compound  symmetry  case  method  theoretical E_g^dir [eV]  experiment
NbSbO5  P4/nmm  -  rSCAN  2.819  -
In3BP2As2  Cmm2, no. 35  -  HSE06  1.139  -
Al2YLaO6  R32, no. 155  -  GW (G0W0@PBE)  6.942  -
BaFBr  P4/nmm  on the lattice of BaFCl  PBE0  6.581  unstrained BaFBr (P4/nmm): optical gap 7.6 eV (excitation spectrum threshold)
C5H9Br4Hg2NO2  P1  on the lattice of C5H9Cl4Hg2NO2  GAM  2.894  -
BeHg4Se5  I-4  -  B1WC  0.517  -
IrOBr  Pmmn  -  HSE06+D3(BJ)  1.886  -
Ga2In4P3As3  P-4m2, no. 115  -  HSE06  1.078  -